First-principles data

Compound, Symmetry, Case, Functional, Result, experimental value
GeSi3C3Sn, P3m1, +1% uniaxial strain along [1-100], DFT (r2SCAN), calculated band gap 0.00 eV, -
zinc-blende AlAs, F-43m, +1.5% uniaxial strain along [001], PET-MAD-S 1.6 (machine-learned potential), volume 23.0 Å³/atom, unstrained AlAs (F-43m): volume = 22.67 Å³/atom (diffraction)